Mg1 O3 Si1 (C2/m, monoclinic)
functional: GW (G0W0@PBE)
theoretical smallest direct gap: 7.500 eV
measured: Mg1 O3 Si1 (enstatite, Pbca): band gap 8.8 eV (300 K, normal-incidence specular reflectance)

Hf2SnGeO8 (Cmmm), +1% biaxial strain in the (001) plane, other dimensions held
functional: HSE06@PBE
theoretical smallest direct gap: 3.677 eV

Mo1 O6 W1 (P42₁2, tetragonal)
functional: HSE06@PBE
theoretical smallest direct gap: 2.110 eV

CuBr-IV, +2.25% isotropic strain within the (001) plane
functional: DFT-HSE06
remark: doubtful: the cell may not be fully relaxed
theoretical smallest direct gap: 2.410 eV
measured: unstrained CuBr (cubic, F-43m): band gap 2.94 eV (300 K, direct)

S1 Se5 Sn3 (P3m1, trigonal), -2% isotropic strain within the (0001) plane
functional: HSE06@PBE
theoretical smallest direct gap: 1.403 eV
measured: unstrained S1 Se5 Sn3 (alloy, P-3m1): optical gap 1.41 eV (300 K, piezoreflectance)

Ga1 In1 S1 Se1 (P6̄m2, hexagonal), -1% strain applied along the [0001] axis
functional: HSE06@PBE
theoretical smallest direct gap: 1.272 eV

Cd5Se2Te3 (R3m), +1.12% shear strain between [1-100] and [11-20]
functional: PBEsol+D3
theoretical smallest direct gap: 0.274 eV

F4 K2 O1 Te1 (Cmcm, orthorhombic), under an applied pressure of 4.5 GPa
functional: PBE+D3
theoretical smallest direct gap: 4.610 eV